DFT results

compound & symmetry & functional & result & experiment \\
\hline
cubic perovskite thallium manganese trichloride & #221 & r2SCAN+D4 & lattice constant a 4.978 Å & a = 5.025 Å (G0, cubic perovskite, 297 K) \\
Ba2YInSe5 & #36 & DFT-LDA & lattice constant a 4.200 Å; lattice constant b 18.363 Å; lattice constant c 12.999 Å & a = 4.252, b = 18.74, c = 13.271 Å (153 K, diffraction, on the paper's own axes) \\
defect chalcopyrite cadmium indium telluride & #82 & PBE+D3 & lattice constant a 6.244 Å; lattice constant c 12.454 Å & a = 6.19 Å \\
NaCl-type thulium monoarsenide & - & revTPSS & lattice constant a 5.688 Å & a = 5.711 Å (NaCl type) \\
hcp cobalt metal & - & B3LYP & lattice constant a 2.515 Å; lattice constant c 4.046 Å & a = 2.5, c = 4.1 Å (hcp, 298 K) \\
BiMg2VO6 & Pnma & HSE06+D3 & lattice constant a 12.079 Å; lattice constant b 5.399 Å; lattice constant c 7.836 Å & - \\
Na2Ti2Sb2O & #139 & r2SCAN+rVV10 & lattice constant a 4.155 Å; lattice constant c 16.388 Å & a = 4.153, c = 16.56 Å (diffraction) \\
diphosphorus pentaselenide & #14 & rVV10 & lattice constant a 7.009 Å; lattice constant b 20.337 Å; lattice constant c 5.770 Å; cell angle β 113.61 degrees & - \\
dilithium tungstate & #148 & DFT (PBE) & lattice constant a 14.559 Å; lattice constant c 9.703 Å & a = 14.361 Å (trigonal, 300 K, powder XRD) \\
HgCdSBr & Cmmm & B3LYP & lattice constant a 9.988 Å; lattice constant b 18.195 Å; lattice constant c 5.493 Å & - \\
RbCuZrSe3 & Cmcm & revPBE & lattice constant a 3.965 Å; lattice constant b 15.974 Å; lattice constant c 10.337 Å & a = 3.895 Å (single crystal, 293 K, single-crystal X-ray diffraction, on the paper's own axes) \\
tetragonal magnesium difluoride & - & RPBE & lattice constant a 4.779 Å; lattice constant c 3.134 Å & a = 4.623, c = 3.052 Å (tetragonal, 298 K) \\